Calculated properties

According to r2SCAN meta-GGA, NaCl-type ScAs has a room-temperature resistivity of 17.4 micro-ohm cm. In experiments on it, the resistivity is 219 μΩ cm (powder, 300 K, four-lead).
According to GFN1-xTB (tight binding), zinc-blende AlAs (+1.6% [001] uniaxial strain) has a minimum optical phonon frequency ω_min at the Γ point (imaginary modes negative) of 334.4 cm^-1.
According to DFT-LDA, IrCuAl2 [P-6m2] (remark: doubtful) has a mean Fermi speed of 4.841 10⁵ m/s.
According to DFT-LDA, ordered GaSb0.25As0.75 [P-43m] has a formation energy referenced to the F-43m phases of GaSb and GaAs of 25.00 meV per atom.